Calculated properties

HSE06 run on Rb2LiCdF6 (Fm-3m, #225), Na atom occupying a Li lattice site, 1 in 4 finished: DOS within ~0.4 eV of EF = 0.436 states/eV per atom
WC run on hexagonal NbB2 finished: DOS within ~0.4 eV of EF = 0.350 states/eV per atom
TPSS run on Ca4IrRh2PtSi4 (Pm, #6) finished: DOS within ~0.4 eV of EF = 0.499 states/eV per atom
PBEsol run on TiMnCu4Ga2 (P4/mmm, #123) finished: DOS within ~0.4 eV of EF = 0.386 states/eV per atom, spin polarization around the Fermi energy = 6.32 %, highest spin moment of any atom = 3.505 μ_B
PBEsol run on Ti4RuNi3Si4 (Pm, #6), Bi atom occupying a Si lattice site (site 4 of 4), 1 in 8 finished: DOS within ~0.4 eV of EF = 0.671 states/eV per atom
r2SCAN+rVV10 run on Ru7Co3 (P-6m2, #187), Ga atom occupying a Co lattice site (site 2 of 2), 16.7% Ga finished: DOS within ~0.4 eV of EF = 0.875 states/eV per atom, spin polarization around the Fermi energy = -8.54 %, M_tot per cell = 7.837 μ_B, highest spin moment of any atom = 1.766 μ_B
r2SCAN run on LaRh3Ga2 (P6/mmm), Hg substituting for Ga, 8.33% Hg finished: DOS within ~0.4 eV of EF = 0.493 states/eV per atom
r2SCAN run on Sr3Mg4Y (P4/mmm, #123), neutral Sr on the Y site, 32-atom cell finished: DOS within ~0.4 eV of EF = 0.851 states/eV per atom
HSE06 run on La2AuCu2 (P4/mbm, #127) finished: DOS within ~0.4 eV of EF = 0.614 states/eV per atom
rev-vdW-DF2 run on ordered TaMoSe2.5Te1.5 (P1, #1), neutral vacancy on the Mo sublattice (site 1 of 2), 24-atom cell finished: DOS within ~0.4 eV of EF = 0.602 states/eV per atom
r2SCAN+rVV10+SOC run on 1T-SiTe2 (P-3m1), Cd substituting for Si, 1 in 9 (remark: doubtful) finished: DOS within ~0.4 eV of EF = 0.385 states/eV per atom
PBEsol run on YbNi4Cd (F-43m, #216) (remark: doubtful) finished: DOS within ~0.4 eV of EF = 2.846 states/eV per atom, spin polarization around the Fermi energy = -19.24 %
vdW-DF3-opt1 run on Ti3Cu2O (P4_132, #213), neutral vacancy on the Cu sublattice, 24-atom cell finished: DOS within ~0.4 eV of EF = 0.975 states/eV per atom
PBEsol+SOC run on L21 Co2FeSi finished: DOS within ~0.4 eV of EF = 1.122 states/eV per atom, highest spin moment of any atom = 2.717 μ_B, maximum magnitude of the site-projected orbital moment = 0.069 μ_B; vs measured: ordered moment = 2.6 μB (L2_1 full Heusler, for Fe, 300 K, XMCD at L2)
r2SCAN run on L12 Fe3Pt, Si atom occupying a Pt lattice site, 1 in 8 finished: DOS within ~0.4 eV of EF = 0.844 states/eV per atom, spin polarization around the Fermi energy = -69.65 %, highest spin moment of any atom = 3.087 μ_B
r2SCAN+SOC run on In5Ga2Sn4 (C2/m, #12), Pb atom occupying a Sn lattice site (8-fold site), 1 in 12 (remark: doubtful) finished: DOS within ~0.4 eV of EF = 0.435 states/eV per atom
r2SCAN+rVV10 run on Ti2WCo (P4/mmm, #123) finished: DOS within ~0.4 eV of EF = 0.786 states/eV per atom, spin polarization around the Fermi energy = 10.57 %, highest spin moment of any atom = 1.201 μ_B
PBEsol run on Pt12Te15I (R3m, #160) finished: DOS within ~0.4 eV of EF = 0.345 states/eV per atom
r2SCAN+SOC run on TiO (P-62m, #189), In atom occupying a Ti lattice site (6-fold site), 1 in 18 finished: DOS within ~0.4 eV of EF = 0.152 states/eV per atom
PBEsol run on ZrHfSi2Bi2 (P4mm) finished: DOS within ~0.4 eV of EF = 0.391 states/eV per atom
BEEF-vdW run on V12Al3Sn (Pmmm, #47), neutral vacancy on the Al sublattice (site 1 of 2), 32-atom cell finished: DOS within ~0.4 eV of EF = 1.340 states/eV per atom
HSE06 run on Co3NiSe4S4 (C2/m, #12) finished: DOS within ~0.4 eV of EF = 0.339 states/eV per atom
HSE06 run on Rh5Ge2Si (Pbam, #55), In atom occupying a Si lattice site, 1 in 4 finished: DOS within ~0.4 eV of EF = 0.382 states/eV per atom
r2SCAN run on Sr2RhCoSi2 (P-4m2, #115), neutral Co on the Si site, 24-atom cell finished: DOS within ~0.4 eV of EF = 0.584 states/eV per atom, spin polarization around the Fermi energy = -11.17 %, highest spin moment of any atom = 2.071 μ_B
PBEsol run on CuTl2PbN6O12 (Fmmm), neutral Cu-on-Tl antisite, 44-atom cell (remark: doubtful) finished: DOS within ~0.4 eV of EF = 0.175 states/eV per atom, M_tot per cell = 1.977 μ_B
PBEsol run on Hf3Ru4Al (R-3m, #166), neutral vacancy on the Ru sublattice (14-fold site), 32-atom cell finished: DOS within ~0.4 eV of EF = 0.429 states/eV per atom
r2SCAN+D3(BJ)-ATM run on Zr5TaZn4 (P4/mmm, #123), neutral vacancy on the Zn sublattice (next to 1 Ta, 5 Zn and 8 Zr), 40-atom cell finished: DOS within ~0.4 eV of EF = 0.751 states/eV per atom
r2SCAN run on CoPdAs6 (C2/m, #12), neutral vacancy on the Pd sublattice, 32-atom cell finished: DOS within ~0.4 eV of EF = 0.304 states/eV per atom
HISS run on ordered BaMg0.75Zn0.25 (P4/mmm, #123) finished: DOS within ~0.4 eV of EF = 0.795 states/eV per atom
HSE06 run on ordered Hf0.75Zr0.25C (Pm-3m, #221), neutral vacancy on the C sublattice (next to 4 Hf and 2 Zr), 32-atom cell finished: DOS within ~0.4 eV of EF = 0.141 states/eV per atom
PBEsol run on Sc2SeS (P63/mmc), (11-20) surface, 5.5 Å film finished: DOS within ~0.4 eV of EF = 0.571 states/eV per atom
SG4 run on Rh2Al3 (P-3m1, #164), neutral vacancy on the Al sublattice (6-fold site), 30-atom cell finished: DOS within ~0.4 eV of EF = 0.510 states/eV per atom